GGA-PBEsol run on trigonal In₂AlNP₂(11-20) surface in P3m1, 7.7 Å film finished: theoretical smallest valence-to-conduction band gap at the same k-point = 0.938 eV
GGA-PBEsol run on Pb2Be2MgS5 in C2/m, (100) surface, 12.9 Å film finished: theoretical smallest valence-to-conduction band gap at the same k-point = 1.412 eV
HSE06@PBE run on rock-salt NaF in Fm-3m, (001) surface, 11.3 Å film finished: theoretical smallest valence-to-conduction band gap at the same k-point = 7.850 eV; vs measured: bulk NaF (NaCl structure, Fm-3m): band gap = 11.6 eV
HSE06@PBE run on monoclinic ordered Hf₀.₅Zr₀.₅O₂(010) surface in P2₁/c, 9.7 Å film finished: theoretical smallest valence-to-conduction band gap at the same k-point = 6.057 eV
WC run on diamond cubic silicon(001) surface in Fd-3m, 9.5 Å film, hydrogen-capped finished: theoretical smallest valence-to-conduction band gap at the same k-point = 1.270 eV; vs measured: bulk Si (Fd-3m): smallest direct gap = 3.4 eV (300 K)
HSE06@PBE run on monoclinic zinc tungstate finished: theoretical smallest valence-to-conduction band gap at the same k-point = 4.700 eV
GGA-PBE run on orthorhombic HInO₂ in Pmn2₁ finished: theoretical smallest valence-to-conduction band gap at the same k-point = 2.127 eV; vs measured: optical gap = 3.7 eV (at an unstated temperature, by diffuse reflectance, on a powder)
GGA-PBE run on tetragonal strontium hafnate(100) surface in I4/mcm, 8.6 Å film finished: theoretical smallest valence-to-conduction band gap at the same k-point = 3.766 eV; vs measured: SrHfO3 (Pnma): band gap = 6.1 eV (film, spectroscopic ellipsometry)
PBE0@PBE run on γ-gallium selenide finished: theoretical smallest valence-to-conduction band gap at the same k-point = 1.899 eV; vs measured: band gap = 2.01 eV (295 K, photoluminescence peak)
HSE run on GeSb2S2Te2 in R3m, sheet, 1 layer finished: theoretical smallest valence-to-conduction band gap at the same k-point = 0.938 eV
LDA run on rhombohedral InGaS₃ in R3c (remark: doubtful: the gap is so narrow that the bands may be crossed or inverted) finished: theoretical smallest valence-to-conduction band gap at the same k-point = 0.330 eV; vs measured: InGaS3 (P61): band gap = 2.73 eV (imaging spectroscopic ellipsometry)
PBE+D3(BJ) run on monoclinic In₂AlPSb₂(010) surface in Cm, 8.8 Å film finished: theoretical smallest valence-to-conduction band gap at the same k-point = 1.150 eV